Calculated properties

- CaSnAs (P4/nmm): r2SCAN+rVV10 T_vis of a 10 nm film 38 %
- Sr₂(CN₂)F₂ (P3̄m1), 300 K: r2SCAN single-grain lattice thermal conductivity κl (a axis, 100 nm grain) 6.1 W/mK, lattice thermal conductivity κL of an individual 100 nm crystallite along the b axis 6.1 W/mK, lattice thermal conductivity κL of an individual 100 nm crystallite along the c axis 3.1 W/mK
- Sc₃CoIr₂Sn₃ (P6̄2m): r2SCAN electric field gradient (EFG) Vzz at iridium nuclei 31.4 ×10²¹ V/m², iridium electric field gradient (EFG) asymmetry parameter 0.00, magnitude of the Ir quadrupole coupling constant 619 MHz, maximum iridium nuclear quadrupole resonance (NQR) frequency 309 MHz
- FeNi₁₂Cu₃ (P4/mmm): r2SCAN with spin–orbit coupling MAE per unit volume -0.16 MJ/m³, E_MCA -0.013 meV per magnetic atom
- V₅S₈ (P312): r2SCAN+rVV10 Poisson's ratio σ 0.18, A^U 0.70
- BaCoZnGa₂ (P4/mmm): r2SCAN spin-wave stiffness coefficient 629 meV Å², exchange stiffness coefficient 2.2 pJ/m
- D019 Mn₃Ga (P6₃/mmc), neutral vacancy on the Ga sublattice (V_Ga), Ga-rich regime: r2SCAN (remark: ends as Mn on Ga's site, 4.8 Å from a vacancy of Mn) formation energy E_f 1.7 eV
- NiPt (Cmm2): r2SCAN with spin–orbit coupling MAE per unit volume 0.87 MJ/m³, E_MCA 0.14 meV per magnetic atom, magnetic anisotropy field HK 4.2 T, magnetic hardness parameter 2.01, theoretical (BH)_max 53 kJ/m³
- W₂PdPt₈ (C2/m): r2SCAN tungsten electric field gradient (EFG) asymmetry parameter 0.35
- rhombohedral LaAlO₃ (R3̄c), vacancy on the Al sublattice adjacent to N substituting for O (V_Al–N_O): HSE06 (remark: shallow levels aren't counted) most negative stable charge state -4 e
- La₆AuAl₂ (P6̄2m): r2SCAN electric field gradient (EFG) Vzz at gold nuclei 30.1 ×10²¹ V/m², gold electric field gradient (EFG) asymmetry parameter 0.03, magnitude of the Au quadrupole coupling constant 399 MHz, maximum gold nuclear quadrupole resonance (NQR) frequency 199 MHz
- IrCu2Zn (I-4m2), 193Ir Mössbauer spectrum: r2SCAN Ir quadrupole splitting 0.68 mm/s, electric field gradient (EFG) Vzz at iridium nuclei 4.41 ×10²¹ V/m², iridium electric field gradient (EFG) asymmetry parameter 0.00
- wurtzite-derived Mg₂SbN₃ (Cmc2₁), Mg-on-Sb antisite defect (Mg_Sb), in equilibrium with the host's decomposition products: r2SCAN with HSE06 band edges formation energy (charge -2, Fermi level at VBM) 7.38 eV, formation energy (charge -3, Fermi level at VBM) 10.22 eV
- Ba8Au2Ga (Cm), 197Au Mössbauer spectrum: r2SCAN Au quadrupole splitting -1.83 mm/s, electric field gradient (EFG) Vzz at gold nuclei -16.6 ×10²¹ V/m², gold electric field gradient (EFG) asymmetry parameter 0.47
- CrRh₅Zn₂ (I4/mmm): r2SCAN with spin–orbit coupling MAE per unit volume 0.12 MJ/m³, E_MCA 0.081 meV per magnetic atom
- MnAsO4·H2O (C2/c): r2SCAN+U S_vib at 50 K 7.2 J/(mol K)
- cubic pyrochlore Cd₂Re₂O₇: PBE+D3 V/N 12 A^3/atom; vs observed: volume = 12.13 Å³/atom (diffraction)
- Pu₃Pd₄ (R3̄): r2SCAN width of the hyperbolic frequency range 0.00 eV
- Fm-3m MgSe(100) on R-3m GeSb2Te4(0001): r2SCAN+rVV10 with HSE06 band edges (remark: this method missed its lab check) conduction band offset (MgSe relative to GeSb₂Te₄) 1.53 eV
- Rb₃IrF₇ (Cm): r2SCAN magnitude of the Ir spin magnetic moment with spin-orbit coupling 0.08 Bohr magnetons, total spin moment (SOC included) 0.16 μB per formula unit
- Sc₂MgAg₂Au₂In (P4̄m2), Au-197 Moessbauer spectrometry: r2SCAN Au quadrupole splitting 0.19 mm/s, electric field gradient (EFG) Vzz at gold nuclei 1.75 ×10²¹ V/m², gold electric field gradient (EFG) asymmetry parameter 0.54
- IrGa₂ (Cmcm): HSE06 with spin–orbit coupling undoped a-axis Seebeck coefficient at 300 K 0 uV/K, undoped a-axis Seebeck coefficient at 600 K 1 uV/K, undoped a-axis Seebeck coefficient at 900 K 3 uV/K
- Co₃TeO₈ (C2/m): r2SCAN+U+rVV10 modulus of rigidity 56.6 GPa, Young's modulus of elasticity 139 GPa, Poisson's ratio σ 0.22, theoretical density 5.67 g cm⁻³, incompressibility K 46.9 GPa, A^U 12
- a-Ti₀.₈Sc₀.₂O₁.₆₃N₀.₁₈ gate dielectric on Si₃Ge: r2SCAN (remark: a learned potential made the glass; this method failed its lab check) gate dielectric density 3.468 g cm⁻³, optical permittivity of the dielectric 4.979